Calculated properties

* CdC4N2H4Cl2(100) surface (C2/m, #12), t_film = 17.3 Å: DFT-PBEsol γ_surf 0.06 J m⁻²
* In2Ge (indium germanide) (Fm-3m, #225), (110) facet, t_film = 7.2 Å: WC computed band gap 0.00 eV
* YCo2AlC (yttrium cobalt aluminum carbide) (Cmcm, #63), (100) facet, t_film = 7.6 Å: HSE12s (remark: doubtful: it includes the strain energy of another functional's geometry) γ_surf 2.24 J m⁻²
* MgCd2Cl6 (magnesium cadmium chloride), 2D form: DFT-r2SCAN EA 3.47 eV
* BaPdO3 (barium palladium oxide) (P63mc, #186), (10-10) facet, t_film = 19.6 Å: DFT-PBEsol EA 2.43 eV
* Sc4Pd2Al (R-3m), neutral Al interstitial, 28-atom cell: DFT-HSE06 N(E) within ~0.4 eV of EF 0.479 states/eV per atom
* iron arsenide (FeAs), slab model of the (001) surface, thickness of about 9 Å, with substitution of the outermost As by Bi: DFT-PBEsol mean nearest-neighbor separation 2.380 Å, thickness between the outermost atoms 9.349 Å, shortest interatomic distance between a substituted site and the remainder of the film 2.735 Å
* wolframite-type scandium tantalate, Se at the Sc position (SeSc), 1-in-4 replacement: DFT-r2SCAN substitution energy 10.88 eV
* Y2ScTe2 (yttrium scandium telluride) (P4/mbm, #127), Ti at the Y position (TiY), 1-in-12 replacement: DFT-HSE06 N(E) within ~0.4 eV of EF 0.662 states/eV per atom
* Y2Pt4NiGa3 intermetallic (C222, #21), Au at the Pt position (AuPt) (site 2 of 3), 1-in-12 replacement: r2SCAN+SOC (remark: doubtful: it includes the strain energy of another functional's geometry) substitution energy 1.00 eV
* Ta5W3 (P4/mmm), (110) surface, 9.1 Å film: DFT-HSE06 (remark: doubtful: it includes the strain energy of another functional's geometry) γ_surf 2.98 J m⁻²
* Mg3AgCu2 intermetallic (P4/mmm, #123), neutral Cu vacancy (VCu), 24-atom supercell, elemental reference states: optB88-vdW (remark: doubtful: it includes the strain energy of another functional's geometry) ΔEf 0.54 eV
* H4MnAs3NS6 (R3, #146), C at the N position (CN), 1-in-4 replacement: DFT-r2SCAN computed largest energy gap near the Fermi level 1.596 eV, computed ε(lowest unoccupied) − ε(highest occupied) 0.000 eV [measured: undoped H4MnAs3NS6 (R3): band gap = 2.08 eV (optical absorption edge)]
* Ca2Pd4AgSb3 (calcium palladium silver antimonide) (P-4m2, #115), In at the Pd position (InPd) (site 1 of 3), 25% In-doped: vdW-DF3-opt1 N(E) within ~0.4 eV of EF 0.356 states/eV per atom
* Hf2PdNi3Al2 intermetallic (P3m1, #156): PET-OMat-S (machine-learned potential) formation energy from the elements -0.68 eV atom⁻¹
* HfPd2P2 (P-3m1), (11-20) surface, 7.8 Å film: DFT-HSE06 electron work function 4.86 eV
* wolframite nickel tungstate: HISS (remark: not the ground state) computed largest energy gap near the Fermi level 4.301 eV, computed ε(lowest unoccupied) − ε(highest occupied) 4.301 eV, largest atomic spin magnetic moment 1.774 μB [measured: optical gap = 3.0 eV (from a Tauc plot that assumes an indirect gap, at room temperature, by optical absorption, on a platelet of compacted powder), ordered moment = 2.25 μB (single crystal, for Ni, single-crystal neutron diffraction)]
* LaCoN3 (C2/m), (010) surface, 4.0 Å film: DFT-HSE06 EA 2.11 eV
* Y2SnN (yttrium tin nitride) (P63/mmc, #194): DFT-PBEsol lowest q = 0 optical phonon frequency ν_opt (minus sign if imaginary) 57.89 cm⁻¹
* Ti2NAs (P63/mmc, #194), Bi at the Ti position (BiTi), 1-in-16 replacement: DFT-r2SCAN unit cell dimension a 3.234 Å, lattice constant c 11.84 Å, average of the 3 shortest interatomic distances from the doping site 2.555 Å, relative change in mean atomic volume 4.480 %
* MoRuAl (I4mm), Hg substituting for Al, 1 in 9: GAM N(E) within ~0.4 eV of EF 0.553 states/eV per atom
* CdZn4Se2Te3 (Cm, #8), Sb at the Te position (SbTe) (next to 3 Cd and 1 Zn), 1-in-9 replacement: DFT-HSE06 computed largest energy gap near the Fermi level 0.519 eV, computed ε(lowest unoccupied) − ε(highest occupied) 0.000 eV
* CaLa2Ir intermetallic (R-3m, #166), (11-20) facet, t_film = 4.1 Å: DFT-HSE06 N(E) within ~0.2 eV of EF 0.902 states/eV per atom
* SrMoGeO5 (C2/c, #15): HISS computed ε(lowest unoccupied) − ε(highest occupied) 2.302 eV, largest atomic spin magnetic moment 1.245 μB